Simulation summary

At the CHGNet 0.3.0 (machine-learned potential) level, tetragonal Ba₂MgCrO₆ in P4/mmm, tetragonal shows a shear modulus (Hill average) of 41.20 GPa, a Young's modulus (Hill average) of 107.5 GPa, an elastic constant C11 of 157.7 GPa, an elastic constant C12 of 65.71 GPa, an elastic constant C13 of 65.80 GPa and an elastic constant C33 of 120.3 GPa.
At the PET-OMat-S+D3(BJ) (machine-learned potential) level, ZnHgI4 in P-4m2 shows a shear modulus (Hill average) of 6.91 GPa, a Young's modulus (Hill average) of 17.91 GPa, an elastic constant C11 of 37.18 GPa, an elastic constant C12 of 3.18 GPa, an elastic constant C13 of 10.25 GPa and an elastic constant C33 of 16.12 GPa.
At the r2SCAN level, SrAs2O6 in P-31m shows a shear modulus (Hill average) of 66.85 GPa, a Young's modulus (Hill average) of 170.8 GPa, an elastic constant C11 of 299.9 GPa, an elastic constant C12 of 114.9 GPa and an elastic constant C13 of 59.43 GPa.
At the PET-OMat-S (machine-learned potential) level, HfZr2N3 in P-3m1 shows a shear modulus (Hill average) of 141.1 GPa, a Young's modulus (Hill average) of 352.5 GPa, an elastic constant C11 of 447.8 GPa, an elastic constant C12 of 140.4 GPa, an elastic constant C13 of 112.7 GPa and an elastic constant C33 of 479.1 GPa.
According to MACE-MPA-0 (machine-learned potential), rhombohedral Ir₂CoPdSi₈ in R-3m, rhombohedral has a shear modulus (Hill average) of 31.30 GPa, a Young's modulus (Hill average) of 88.37 GPa, an elastic constant C11 of 193.5 GPa, an elastic constant C12 of 137.1 GPa, an elastic constant C13 of 153.1 GPa and an elastic constant C33 of 247.8 GPa.
According to PET-OMat-S (machine-learned potential), rhombohedral ZrV₆N₇ in R-3, rhombohedral has a shear modulus (Hill average) of 38.83 GPa, a Young's modulus (Hill average) of 110.6 GPa, an elastic constant C11 of 363.7 GPa, an elastic constant C12 of 165.6 GPa, an elastic constant C13 of 181.9 GPa and an elastic constant C33 of 382.1 GPa.
At the PBEsol level, hexagonal Ca₃Ag₃PSb₂ in P-6, hexagonal (remark: doubtful) shows a shear modulus (Hill average) of 37.25 GPa, a Young's modulus (Hill average) of 93.95 GPa, an elastic constant C11 of 107.7 GPa, an elastic constant C12 of 35.58 GPa, an elastic constant C13 of 47.46 GPa and an elastic constant C33 of 115.8 GPa.
According to PET-OMAD-S (machine-learned potential), orthorhombic HInO₂ in Pmn2₁, orthorhombic has a shear modulus (Hill average) of 67.11 GPa, a Young's modulus (Hill average) of 171.8 GPa, a Poisson's ratio (Hill average) of 0.280, a longitudinal speed of sound in a polycrystal of 5.962 km/s, a transverse speed of sound in a polycrystal of 3.297 km/s and an elastic Debye temperature of 508.6 K.
At the GFN1-xTB (tight binding) level, trigonal Ga₂AlP₂As in P3m1, trigonal shows a shear modulus (Hill average) of 32.71 GPa, a Young's modulus (Hill average) of 83.85 GPa, an elastic constant C11 of 115.8 GPa, an elastic constant C12 of 47.59 GPa, an elastic constant C13 of 34.27 GPa and an elastic constant C33 of 113.3 GPa.
At the PET-MAD-S 1.6 (machine-learned potential) level, NaCuF2 in P4/mmm shows a shear modulus (Hill average) of 16.81 GPa, a Young's modulus (Hill average) of 46.86 GPa, an elastic constant C11 of 84.61 GPa, an elastic constant C12 of 74.15 GPa, an elastic constant C13 of 55.51 GPa and an elastic constant C33 of 127.5 GPa.
According to PET-OMAD-S (machine-learned potential), rocksalt lanthanum monosulfide in Fm-3m, cubic has a shear modulus (Hill average) of 29.35 GPa, a Young's modulus (Hill average) of 80.32 GPa, an elastic constant C11 of 200.1 GPa, an elastic constant C12 of 52.28 GPa, an elastic constant C44 of 14.02 GPa and a Poisson's ratio (Hill average) of 0.368.
According to PBEsol, Al4SbP3 in P-43m (on the lattice of Al4AsP3) has a shear modulus (Hill average) of 39.04 GPa, a Young's modulus (Hill average) of 103.4 GPa, an elastic constant C11 of 132.7 GPa, an elastic constant C12 of 81.19 GPa and an elastic constant C44 of 51.58 GPa.
According to PET-MAD-S 1.6+D3(BJ) (machine-learned potential), tetragonal ZnInAlS₄ in I-4, tetragonal has a shear modulus (Hill average) of 25.82 GPa, a Young's modulus (Hill average) of 65.69 GPa, an elastic constant C11 of 67.06 GPa, an elastic constant C12 of 43.17 GPa, an elastic constant C13 of 35.09 GPa and an elastic constant C33 of 72.01 GPa.
According to PBE, cubic cesium tin(IV) iodide (Cs₂SnI₆) in Fm-3m, cubic has a shear modulus (Hill average) of 3.69 GPa, a Young's modulus (Hill average) of 9.69 GPa, an elastic constant C11 of 11.36 GPa, an elastic constant C12 of 7.42 GPa, an elastic constant C44 of 5.59 GPa and a Poisson's ratio (Hill average) of 0.315.
At the MACE-MPA-0 (machine-learned potential) level, trigonal MgCdZn₄O₆ in P3m1, trigonal shows a shear modulus (Hill average) of 33.97 GPa, a Young's modulus (Hill average) of 92.80 GPa, an elastic constant C11 of 162.3 GPa, an elastic constant C12 of 92.79 GPa, an elastic constant C13 of 85.93 GPa and an elastic constant C33 of 186.6 GPa.
At the GFN1-xTB (tight binding) level, tetragonal PbSi₄C₅ in I-4m2, tetragonal shows a shear modulus (Hill average) of 115.9 GPa, a Young's modulus (Hill average) of 286.9 GPa, an elastic constant C11 of 375.9 GPa, an elastic constant C12 of 51.55 GPa and an elastic constant C13 of 126.3 GPa.
At the LDA level, orthorhombic ordered Si₀.₅Ge₀.₅ in Imm2, orthorhombic shows a shear modulus (Hill average) of 61.46 GPa and a Young's modulus (Hill average) of 148.8 GPa.
At the MACE-MPA-0 (machine-learned potential) level, tetragonal ZrTi₂N₂O in I4mm, tetragonal shows a shear modulus (Hill average) of 85.59 GPa, a Young's modulus (Hill average) of 230.6 GPa, an elastic constant C11 of 382.1 GPa, an elastic constant C12 of 194.6 GPa, an elastic constant C13 of 200.7 GPa and an elastic constant C33 of 314.0 GPa.
As measured, Ge (Fd-3m) has a shear modulus of 55.7 GPa (isotropic average), a Young's modulus of 133 GPa (single crystal, 298 K, whisker, along its axis), a C11 of 124 GPa (diamond, 298 K, ultrasound), a C12 of 48.3 GPa (diamond, 300 K), a C44 of 68.16 GPa and a Poisson's ratio of 0.207 (isotropic average of measured elastic constants). According to GFN1-xTB (tight binding), germanium (Ge) has a shear modulus (Hill average) of 32.77 GPa, a Young's modulus (Hill average) of 84.94 GPa, an elastic constant C11 of 103.9 GPa, an elastic constant C12 of 52.22 GPa, an elastic constant C44 of 38.42 GPa and a Poisson's ratio (Hill average) of 0.296.
According to MACE-MPA-0 (machine-learned potential), Mg2Co3Ni3C2 in P-4m2 has a shear modulus (Hill average) of 71.64 GPa, a Young's modulus (Hill average) of 186.9 GPa, an elastic constant C11 of 290.6 GPa, an elastic constant C12 of 93.71 GPa, an elastic constant C13 of 94.60 GPa and an elastic constant C33 of 288.1 GPa.
At the MACE-MPA-0 (machine-learned potential) level, rhombohedral In₂Ga₂AsSb₃ in R3m, rhombohedral shows a shear modulus (Hill average) of 20.87 GPa, a Young's modulus (Hill average) of 54.33 GPa, an elastic constant C11 of 79.20 GPa, an elastic constant C12 of 30.73 GPa, an elastic constant C13 of 26.35 GPa and an elastic constant C33 of 85.07 GPa.
At the PET-OMat-S (machine-learned potential) level, tetragonal YScGe in I4/mmm, tetragonal shows a shear modulus (Hill average) of 43.92 GPa, a Young's modulus (Hill average) of 108.0 GPa, an elastic constant C11 of 108.5 GPa, an elastic constant C12 of 41.13 GPa, an elastic constant C13 of 39.29 GPa and an elastic constant C33 of 148.7 GPa.
According to PBE, trigonal magnesium tin nitride (MgSnN₂) in P3m1, trigonal has a shear modulus (Hill average) of 56.98 GPa, a Young's modulus (Hill average) of 146.5 GPa, an elastic constant C11 of 205.0 GPa, an elastic constant C12 of 85.61 GPa, an elastic constant C13 of 62.93 GPa and an elastic constant C33 of 193.7 GPa.
According to SevenNet-0 (machine-learned potential), rhombohedral Hf₂Ti₂VN₅ in R3m, rhombohedral has a shear modulus (Hill average) of 84.05 GPa, a Young's modulus (Hill average) of 227.3 GPa, an elastic constant C11 of 352.6 GPa, an elastic constant C12 of 188.5 GPa, an elastic constant C13 of 218.9 GPa and an elastic constant C33 of 354.4 GPa.
At the PET-MAD-S 1.6 (machine-learned potential) level, hexagonal Cs₄PCl in P-6m2, hexagonal shows a shear modulus (Hill average) of 5.57 GPa, a Young's modulus (Hill average) of 14.64 GPa, an elastic constant C11 of 25.56 GPa, an elastic constant C12 of 20.17 GPa, an elastic constant C13 of 3.97 GPa and an elastic constant C33 of 18.81 GPa.
At the PET-MAD-S 1.6 (machine-learned potential) level, W2MoTiSi5 in Cm shows a shear modulus (Hill average) of 126.0 GPa, a Young's modulus (Hill average) of 312.0 GPa, a Poisson's ratio (Hill average) of 0.239, a longitudinal speed of sound in a polycrystal of 6.502 km/s, a transverse speed of sound in a polycrystal of 3.810 km/s and an elastic Debye temperature of 523.5 K.
According to MACE-MPA-0 (machine-learned potential), rhombohedral VTaCSi in R3m, rhombohedral has a shear modulus (Hill average) of 47.16 GPa, a Young's modulus (Hill average) of 129.9 GPa, an elastic constant C11 of 276.0 GPa, an elastic constant C12 of 123.7 GPa, an elastic constant C13 of 135.1 GPa and an elastic constant C33 of 246.0 GPa.
According to MACE-MPA-0 (machine-learned potential), trigonal MgCd₂CoO₄ in P3m1, trigonal (remark: not the ground state) has a shear modulus (Hill average) of 26.31 GPa, a Young's modulus (Hill average) of 72.61 GPa, an elastic constant C11 of 136.9 GPa, an elastic constant C12 of 78.81 GPa, an elastic constant C13 of 76.25 GPa and an elastic constant C33 of 174.8 GPa.
At the MACE-MPA-0 (machine-learned potential) level, orthorhombic La₂FeO₄ in Fmmm, orthorhombic (remark: not the ground state; doubtful) shows a shear modulus (Hill average) of 42.87 GPa, a Young's modulus (Hill average) of 115.1 GPa, a highest zone-centre vibration of the computed cell of 611.8 cm⁻¹, a Poisson's ratio (Hill average) of 0.343, a longitudinal speed of sound in a polycrystal of 5.177 km/s and a transverse speed of sound in a polycrystal of 2.532 km/s.
According to LDA, cubic ruthenium diselenide (RuSe₂) in Pa-3, cubic has a shear modulus (Hill average) of 104.4 GPa, a Young's modulus (Hill average) of 259.5 GPa, an elastic constant C11 of 353.7 GPa, an elastic constant C12 of 75.15 GPa and an elastic constant C44 of 85.96 GPa.
According to EAM (force field), FePd6Ag in P4/mmm has a shear modulus (Hill average) of 48.49 GPa, a Young's modulus (Hill average) of 133.6 GPa, an elastic constant C11 of 221.4 GPa, an elastic constant C12 of 165.9 GPa, an elastic constant C13 of 162.0 GPa and an elastic constant C33 of 212.1 GPa.
At the LDA level, tetragonal Sc₂O₂Se in I4/mmm, tetragonal shows a shear modulus (Hill average) of 41.70 GPa, a Young's modulus (Hill average) of 111.7 GPa, an elastic constant C11 of 261.9 GPa, an elastic constant C12 of 69.42 GPa and an elastic constant C13 of 47.47 GPa.